Computed values

Hf2TiPd4P4 [Pm, no. 6] | r2SCAN meta-GGA | formation enthalpy -1.0 eV atom⁻¹
ZrFeBC [P4/nmm] | GGA-PBEsol (remark: not the ground state) | mean density of states in a window of roughly ±0.2 eV centred on EF 0.361 states/eV per atom | DOS spin polarization near EF -42.26 % | maximum local spin moment 1.401 μB | MAE per atom (> 0 for easy axis) 0.058 meV per atom | magnetocrystalline anisotropy energy per unit volume (positive values favor an easy axis) 0.877 MJ/m³ | orbital moment of the most magnetic element 0.047 μB
Ti3Ta2NbGe4 [Amm2, no. 38] | r2SCAN meta-GGA | largest Nb–ligand distance in the first coordination shell 2.739 angstrom
Sc4FeCo3 [P4/mmm, no. 123] | GGA-PBEsol | computed band gap 0.0 eV
NbMo3Se3Te5 [P3m1, no. 156] | LDA+SOC | mean density of states in a window of roughly ±0.4 eV centred on EF 0.296 states/eV per atom
CsLuTe2 [P6_3/mmc, no. 194] | MACE-MPA-0 (machine-learned potential) | min. optical phonon freq. at Γ (imag. as negative) 20.78 cm^-1
Au2Cu [Fmmm, no. 69], I4mm ordered phase | r2SCAN meta-GGA | extinction coefficient κ (λ = 589 nm) 3.026 | extinction coefficient κ (λ = 193 nm) 1.512
CsRbNaYCl6 [F-43m, no. 216] | DFT-LDA | computed smallest direct gap 4.913 eV
YNi2Ga2 [Fddd, no. 70] | HSE06 hybrid DFT | min. optical phonon freq. at Γ (imag. as negative) 55.49 cm^-1
Co3CuAl3 [R3m], -1.5% uniaxial strain along [0001] | GGA-PBEsol (remark: doubtful) | V/N 12 Å3/atom
zircon-type ScVO4, -1.2% [001] uniaxial strain | HSE06 hybrid DFT | V/N 12 Å3/atom; vs measured: unstrained ScVO4 (I41/amd): volume 11.79 Å³/atom (296 K, diffraction)
antifluorite K2O | r2SCAN meta-GGA | K0 32 GPa
C5H11NO2 [P2_1/c, no. 14], at p = 2 GPa | MGGAC (remark: doubtful) | hole conductivity effective mass (directional harmonic mean) 3.640 mₑ
Hf2ReS3Se3 [Cm, no. 8] | rVV10 | formation enthalpy -1.0 eV atom⁻¹
Zr3Au5 [P4/mmm, no. 123] | r2SCAN meta-GGA | formation enthalpy -0.6 eV atom⁻¹
Be4MgTe5 [I-4m2, no. 119], lattice fixed to that of Be4CdTe5 | r2SCAN meta-GGA | hole conductivity effective mass (directional harmonic mean) 0.390 mₑ | median optical transition energy 5.580 eV
SrPtCuGa2 [P4/nmm, no. 129] | OFR2 (remark: doubtful: it includes the strain energy of another functional's geometry) | formation enthalpy -0.6 eV atom⁻¹
CuSi2 [Fm-3m] | SCAN | V/N 15 Å3/atom
Cd3BiCl3 [Pm] | r2SCAN+D4 (remark: doubtful: the cells may differ in a second way, such as a distortion that only some of them made, so their differences needn't come from the stated change) | hole conductivity effective mass (directional harmonic mean) 0.264 mₑ
MoRu8 [I4/mmm] | r2SCAN meta-GGA | formation enthalpy 0.1 eV atom⁻¹
Cr7S8 [C2/m, no. 12], lattice fixed to that of Cr7Se8 | r2SCAN meta-GGA | net magnetic moment μ 1.7 μB per atom
In5Ga2As7 [R3m, no. 160] | GGA-PBEsol (remark: without LO-TO splitting) | ω_max(Γ) 251 cm^-1
Ta6O [C2/m, no. 12] | GGA-PBEsol | formation enthalpy -0.6 eV atom⁻¹
MnSi2 [Fm-3m, no. 225] | DFT-LDA | mean density of states in a window of roughly ±0.2 eV centred on EF 1.110 states/eV per atom | ⟨vF⟩ 3.309 10⁵ m/s | maximum local spin moment 0.000 μB | DOS spin polarization near EF -16.98 %
SrCF [C2/m, no. 12], biaxial ε∥ = -3%, (001) plane | r2SCAN meta-GGA | V/N 17 Å3/atom
LaZrSbO6 [P312, no. 149] | GGA-PBEsol (remark: doubtful) | hole conductivity effective mass (directional harmonic mean) 2.189 mₑ
Cu4CdHgCl8 [Amm2, no. 38] | DFT-LDA | conduction-band effective mass 0.25 mₑ
WTeO6 [Cmmm, no. 65] | r2SCAN meta-GGA | formation enthalpy -1.6 eV atom⁻¹
Be8CoIrAl2 [P-4m2, no. 115], +0.5% [100] uniaxial strain | PBEsol0 (remark: doubtful: the k-points may have missed a band edge, or a crossing of bands) | computed band gap 1.3 eV
SrIn2O4 [Ama2] | SCAN | computed smallest direct gap 1.789 eV; vs measured: SrIn2O4 (orthorhombic, Pnma): band gap 3.8 eV (powder, UV-vis diffuse reflectance)
KV2Br6 [P-31m, no. 162], spin-paired calculation | r2SCAN meta-GGA | length of lattice vector a 6.269 angstrom | c-axis lattice parameter 7.933 angstrom | mass per unit volume 3.815 g/cm^3 | mean NN distance 2.627 angstrom
Al4B2N2As3P [P1, no. 1] | r2SCAN+D3(BJ) | computed band gap 0.5 eV